First-principles data

crystal; symmetry; system; theory; result; observed
sinoite (disilicon dinitride oxide); -; (010) plane strained biaxially by +1.2%; DFT (PBEsol); "lattice constant a 9.038 Å; lattice constant b 5.489 Å; lattice constant c 4.926 Å; density 2.723 g/cm³; mean distance to the nearest neighbour 1.678 Å; shortest distance from O to its first shell of neighbours 1.639 Å"; "Si2N2O (Cmc21): a = 8.843, b = 5.473, c = 4.835 Å (diffraction, on the paper's own axes); unstrained Si2N2O (sinoite, Cmc21): density = 2.84 g/cm³ (calculated density)"
ZnHg4Te5; I-4m2; +2.25% (110) biaxial strain, out-of-plane dimension fixed; DFT (PBE); "energy relative to the unstrained cell 7.798 meV/atom; mean in-plane stress, positive in tension 1.544 GPa"; -